First-principles data

* CuInPt2 (P4/mmm, #123), uniaxial strain ∥ [100]: -2%: PW91 calculated electronic band gap 0.0 eV
* Cr (Im-3m, #229): GGA-PBE cell volume per atom 12 Å³/atom [measured: volume 11.99 Å³/atom (diffraction)]
* AsFeMn (P-62m, #189), ε_biax = -1% in the (0001) plane: GGA-PBEsol unit-cell parameter a 6.143 angstrom, unit-cell parameter c 3.420 angstrom, calculated density 8.275 g/cm3, average nearest-neighbor distance 2.379 angstrom, min. As–1NN distance 2.315 angstrom, maximum first-shell As–neighbour separation r_max 2.530 angstrom [measured: unstrained AsFeMn (P-62m): a = 6.263, c = 3.544 Å (diffraction)]
* V3MoO6 (R3), on the lattice of Nb3MoO6: GGA-PBEsol (remark: doubtful) near-Fermi-level density of states (DOS, window half-width ≈ 0.2 eV) 0.370 states/eV per atom, DOS spin polarization near EF 45.70 %, largest atomic spin magnetic moment 1.320 Bohr magnetons